MACE-MPA-0 (machine-learned potential) gives InGaSeTe in Cm an incompressibility of 44 GPa.
DFT (PBEsol) gives cubic calcium titanate in Pm3̄m, No. 221 an incompressibility of 190 GPa. Measurements on CaTiO3 (Pnma) find a bulk modulus of 167.1 GPa (polycrystal, pulse-echo ultrasonics).
MACE-MPA-0 (machine-learned potential) gives monoclinic VNiI₂F in C2/m, No. 12 (remark: doubtful: it relaxed to a cell whose proportions differ from the given one's by over 8%) an incompressibility of 38 GPa.
AM05 predicts that NaBeAs in F-43m (remark: doubtful) has an incompressibility of 68 GPa.